First-principles data

SrBi2O(BO3)2 (P63/m) was studied in r2SCAN+rVV10, where its first-neighbor distance r(B–O) equals 1.37 Å, its first-neighbor distance r(Bi–O) equals 2.16 Å and its first-neighbor distance r(Sr–O) equals 2.51 Å.
Within r2SCAN meta-GGA, hexagonal YNi$_2$Rh$_3$ (P6/mmm) is found to have a mean Bader charge on yttrium atoms of 1.84 e, a mean Bader charge on nickel atoms of -0.12 e and a mean Bader charge on rhodium atoms of -0.53 e.
tetragonal Cu$_6$MnTaS$_8$ (P-4m2) was studied in r2SCAN meta-GGA, where its bulk modulus equals 43 GPa.
Within r2SCAN+rVV10, hexagonal Y$_6$PdSb$_2$ (P-62m) is found to have a Drude plasma frequency of 2.23 eV, an RMS Fermi velocity of 2.88 ×10⁵ m/s, a resistivity–mean free path product (ρλ) of 31.5 ×10⁻¹⁶ Ω m², a smallest principal plasma frequency of 1.35 eV, an ω$_p$,max of 3.36 eV and a resistivity–mean free path product along the best axis of 14.8 ×10⁻¹⁶ Ω m².
rhombohedral SrCaRhZn (R3m) was studied in r2SCAN+rVV10, where its average atomic basin volume of strontium from Bader analysis equals 29.9 Å³, its average atomic basin volume of calcium from Bader analysis equals 29.4 Å³, its average atomic basin volume of rhodium from Bader analysis equals 36.8 Å³ and its average atomic basin volume of zinc from Bader analysis equals 22.5 Å³.
Within HSE06 hybrid DFT, triclinic C$_8$H$_7$BF$_4$O$_2$Si (P-1) is found to have a calculated VBM–CBM gap of 4.55 eV.
tetragonal Y$_5$PtCu$_2$ (I4/mcm) was studied in r2SCAN meta-GGA, where its N(E$_F$) equals 0.95 per eV per atom.
hexagonal V$_6$Sn$_2$C (P-62m) was studied in r2SCAN meta-GGA, where its first-neighbor distance r(V–C) equals 2.20 Å and its first-neighbor distance r(V–Sn) equals 2.78 Å.
Within r2SCAN+SOC, cubic Fr$_2$RbAsI$_6$ (Fm-3m) is found to have a VB spin splitting of 0.00 meV, a valence-band spin-splitting strength α$_v$ of 0.00 eV Å, a conduction-electron spin splitting of 0.00 meV and a conduction band spin splitting parameter α$_c$ of 0.00 eV Å.
Within r2SCAN meta-GGA, CaSc6Se8 (Fm-3m) is found to have a first-neighbor distance r(Sc–Se) of 2.74 Å and a first-neighbor distance r(Ca–Se) of 2.84 Å.
Within r2SCAN meta-GGA, tetragonal YIr$_2$Al$_2$ (I4/mmm) is found to have a spectral position of the reflectivity minimum of 420 nm and a reflectivity at the dip of 50 %.
monoclinic C$_6$H$_{18}$Cl$_2$N$_2$O$_2$Zn (P2$_1$) was studied in r2SCAN+rVV10, where its V/N equals 9.7 Å³/atom. When C6H18Cl2N2O2Zn (P21) is measured, the volume is 10.12 Å³/atom (diffraction).